Calculated properties

1. Ba2BiI [R-3m]: r2SCAN+rVV10 volume 46.1 Å³/atom
2. Heusler Co2MnSi [Fm-3m]: r²SCAN volume 10.9 Å³/atom; vs experiment: volume 11.09 Å³/atom (diffraction)